InAlBAs₃ [Pmn2₁, #31], at the lattice parameters of InAlBP₃
functional: HSE03
calculated energy gap: 0.59 eV

tetragonal ZrIr$_2$Zn [P4/mmm], -0.75% biaxial strain parallel to (110)
functional: HSE06
calculated energy gap: 0.00 eV

tetragonal PtS [P4$_2$/m], uniaxially strained by -4.5% along [110], zero transverse strain
functional: GFN1-xTB (tight binding)
calculated energy gap: 0.15 eV
observed: PtS (tetragonal, B17, P42/mmc): band gap = 0.64 eV (polycrystal, thermal gap, p-type)

SrPd [R-3m], on the lattice of SrCu
functional: r²SCAN+SOC
calculated energy gap: 0.00 eV

tetragonal NbAlN$_2$ [I4$_1$/amd]
functional: LDA
calculated energy gap: 0.00 eV

tetragonal YGaOSe$_2$ [P4/nmm], cell parameters taken from YInOSe$_2$
functional: HSE06
calculated energy gap: 1.45 eV

rhombohedral RbInO$_2$ [R$\bar{3}$m], -1.5% strain applied along the [0001] axis
functional: LDA
calculated energy gap: 2.05 eV

CuAu-I-type PtMn, -1.6% strain applied along the [001] axis
functional: HSE06
calculated energy gap: 0.00 eV
observed: unstrained PtMn (P4/mmm): band gap = 0 eV (metallic, no gap)

AsSeCl [P3m1]
functional: DSH
calculated energy gap: 1.90 eV

YAlGe [P-62m]
functional: HSE06
calculated energy gap: 0.00 eV

rhombohedral Na$_2$CdSnBr$_6$ [R3]
functional: PBEsol
calculated energy gap: 2.07 eV

VPt [P4/nmm]
functional: WC
calculated energy gap: 0.00 eV

SrPtSi2 [R-3m]
functional: BEEF-vdW
calculated energy gap: 0.00 eV

trigonal Ba$_3$CaRu$_2$O$_9$ [P$\bar{3}$m1]
functional: vdW-DF-cx+U
calculated energy gap: 0.00 eV

Mg3CdO4 [Pmmm], +1.5% uniaxial strain along [100], other dimensions held
functional: HSE06
calculated energy gap: 3.35 eV

cubic Cs$_2$RbRhCl$_6$ [Fm$\bar{3}$m]
functional: HSE06
calculated energy gap: 3.54 eV

HfTi3P4 [Pm-3m]
functional: PBEsol+DMFT
calculated energy gap: 0.00 eV

monoclinic Mg$_2$CdS$_3$ [Cc]
functional: SCAN0
calculated energy gap: 4.56 eV

monoclinic Ga$_2$S$_3$, uniaxially strained by -1.5% along [010], zero transverse strain
functional: M11
calculated energy gap: 7.85 eV
observed: unstrained Ga2S3 (Cc): band gap = 2.8 eV

ScSbTi4O11 [Cm]
functional: r²SCAN
calculated energy gap: 2.00 eV

rhombohedral CsRbSrS$_2$O$_8$ [R3m], cell parameters taken from CsRbSrSe$_2$O$_8$
functional: HISS
calculated energy gap: 8.08 eV

trigonal Hf$_2$VSSe$_5$ [P3m1]
functional: PBEsol+SOC
calculated energy gap: 0.00 eV

Cd4SSe2Te [P-4m2]
functional: MN12-SX
calculated energy gap: 1.29 eV

monoclinic Sr$_2$LaSbO$_6$ [C2/m]
functional: HSE06
calculated energy gap: 5.48 eV